Simulation summary

Task: estimate the r2SCAN result for α′-InAg3 (remark: without LO-TO splitting).
Answer: ω_max(Γ) 147 cm-1

Q: What does PET-OMat-S (machine-learned potential) give for wurtzite ZnS [P63mc] (+1.5% biaxial strain in the (0001) plane) (remark: without LO-TO splitting)?
A: The ω_max(Γ) is 320 cm-1.
Experimentally, unstrained ZnS (F-43m) has a highest zone-centre phonon of 277.5 cm⁻¹ (16 K, Raman scattering).

Q: What does PBE+D3 give for hexagonal Be (beryllium) [P63/mmc] (pressure: 10 GPa) (remark: without LO-TO splitting)?
A: The ω_max(Γ) is 795 cm-1.

Task: estimate the PBEsol result for InAlSb2 [P-4m2] (-0.75% biaxial strain in the (001) plane) (remark: without LO-TO splitting).
Answer: ω_max(Γ) 311 cm-1